DFT results

We ran SevenNet-l3i5 (machine-learned potential) on Ir2PtPdSi4 [Pm] and found that its G_VRH is 34.91 GPa and its Young's modulus (Voigt–Reuss–Hill average) is 97.85 GPa.

We ran PET-MAD-S 1.6 (machine-learned potential) on Ag6AlBi [Pmm2] and found that its G_VRH is 17.64 GPa, its Young's modulus (Voigt–Reuss–Hill average) is 49.46 GPa, its Poisson's ratio ν_H in the Hill approximation is 0.402, its polycrystalline longitudinal sound velocity is 3.323 km/s, its transverse wave speed c_T in a polycrystalline solid is 1.343 km/s and its elastic Debye temperature θ_D is 170.4 K.

We ran SevenNet-0 (machine-learned potential) on monoclinic CoNi₇Ge₄Si₄ [Pm] and found that its G_VRH is 35.78 GPa, its Young's modulus (Voigt–Reuss–Hill average) is 99.55 GPa, its Poisson's ratio ν_H in the Hill approximation is 0.391, its polycrystalline longitudinal sound velocity is 5.322 km/s, its transverse wave speed c_T in a polycrystalline solid is 2.252 km/s and its elastic Debye temperature θ_D is 323.7 K.

When Cd3ZnS4 [P-43m] (on the lattice of Cd3ZnSe4) is calculated with SevenNet-0 (machine-learned potential), the G_VRH is 16.41 GPa, the Young's modulus (Voigt–Reuss–Hill average) is 40.48 GPa, the C11 is 40.46 GPa, the C12 is 17.74 GPa, the C44 is 20.99 GPa and the Poisson's ratio ν_H in the Hill approximation is 0.234.

We ran SevenNet-l3i5 (machine-learned potential) on rhombohedral ordered Ta₀.₂₅Nb₀.₇₅Co₂ [R3m] and found that its G_VRH is 71.85 GPa, its Young's modulus (Voigt–Reuss–Hill average) is 194.9 GPa, its C11 is 335.0 GPa, its C12 is 183.0 GPa, its C13 is 167.9 GPa and its C33 is 326.8 GPa.

We ran PBEsol on hexagonal CdZn₂Se₃ [P6₃mc] and found that its G_VRH is 22.03 GPa, its Young's modulus (Voigt–Reuss–Hill average) is 58.75 GPa, its C11 is 87.26 GPa, its C12 is 45.06 GPa and its C13 is 38.36 GPa.

When ZnCd2 [I4/mcm] is calculated with PET-OMAD-S (machine-learned potential), the G_VRH is 9.77 GPa, the Young's modulus (Voigt–Reuss–Hill average) is 27.90 GPa, the C11 is 77.54 GPa, the C12 is 64.30 GPa, the C13 is 45.06 GPa and the C33 is 118.7 GPa.

We ran PBE on tetragonal LaIn₂Sn [P4/mmm] (in the LaSnPb₂ lattice) and found that its G_VRH is 17.45 GPa, its Young's modulus (Voigt–Reuss–Hill average) is 44.99 GPa, its C11 is 55.86 GPa, its C12 is 24.95 GPa, its C13 is 25.01 GPa and its C33 is 58.73 GPa.

We ran PBEsol on diamond cubic tin and found that its G_VRH is 21.86 GPa, its Young's modulus (Voigt–Reuss–Hill average) is 55.87 GPa, its C11 is 62.32 GPa, its C12 is 31.69 GPa, its C44 is 27.74 GPa and its Poisson's ratio ν_H in the Hill approximation is 0.278. In experiments on it, the C11 is 69 GPa (inelastic neutron scattering), the C12 is 29 GPa (diamond) and the C44 is 36.2 GPa (gray tin). In experiments on Sn (I41/amd), the shear modulus is 17.2 GPa and the Poisson's ratio is 0.36. In experiments on Sn (β (tetragonal), I41/amd), the Young's modulus is 44 GPa.

When PtAgCu2 [P2/m] is calculated with SevenNet-0 (machine-learned potential), the G_VRH is 42.88 GPa, the Young's modulus (Voigt–Reuss–Hill average) is 117.3 GPa, the Poisson's ratio ν_H in the Hill approximation is 0.368, the polycrystalline longitudinal sound velocity is 4.087 km/s, the transverse wave speed c_T in a polycrystalline solid is 1.867 km/s and the elastic Debye temperature θ_D is 256.8 K.

When orthorhombic Al₃P₂Sb [Imm2] (in the Ga₃P₂Sb lattice) is calculated with PBE, the G_VRH is 39.68 GPa, the Young's modulus (Voigt–Reuss–Hill average) is 99.97 GPa, the Poisson's ratio ν_H in the Hill approximation is 0.260, the polycrystalline longitudinal sound velocity is 6.272 km/s and the transverse wave speed c_T in a polycrystalline solid is 3.573 km/s.

When orthorhombic MoFeB₂ [Pmc2₁] is calculated with MACE-MPA-0 (machine-learned potential), the G_VRH is 131.9 GPa, the Young's modulus (Voigt–Reuss–Hill average) is 336.9 GPa, the Poisson's ratio ν_H in the Hill approximation is 0.277, the polycrystalline longitudinal sound velocity is 7.425 km/s, the transverse wave speed c_T in a polycrystalline solid is 4.124 km/s and the elastic Debye temperature θ_D is 650.7 K.

When rhombohedral Gd₂SeO [R3̄m] is calculated with SevenNet-l3i5 (machine-learned potential), the G_VRH is 44.76 GPa, the Young's modulus (Voigt–Reuss–Hill average) is 118.1 GPa, the Poisson's ratio ν_H in the Hill approximation is 0.319, the polycrystalline longitudinal sound velocity is 4.396 km/s, the transverse wave speed c_T in a polycrystalline solid is 2.265 km/s and the elastic Debye temperature θ_D is 280.6 K.

We ran PET-OMat-S (machine-learned potential) on AgFeGa4Se8 [C2] and found that its G_VRH is 18.48 GPa, its Young's modulus (Voigt–Reuss–Hill average) is 46.83 GPa, its Poisson's ratio ν_H in the Hill approximation is 0.267, its polycrystalline longitudinal sound velocity is 3.399 km/s, its transverse wave speed c_T in a polycrystalline solid is 1.917 km/s and its elastic Debye temperature θ_D is 216.2 K.

When 1T-platinum disulfide [P3̄m1] is calculated with optB88-vdW, the G_VRH is 38.18 GPa, the Young's modulus (Voigt–Reuss–Hill average) is 92.60 GPa, the C11 is 204.8 GPa, the C12 is 60.50 GPa and the C13 is 29.31 GPa.

When monoclinic Ni₄SiPd₃ [Pm] is calculated with PET-OMat-S (machine-learned potential), the G_VRH is 40.24 GPa, the Young's modulus (Voigt–Reuss–Hill average) is 112.3 GPa, the Poisson's ratio ν_H in the Hill approximation is 0.395, the polycrystalline longitudinal sound velocity is 4.921 km/s, the transverse wave speed c_T in a polycrystalline solid is 2.051 km/s and the elastic Debye temperature θ_D is 296.6 K.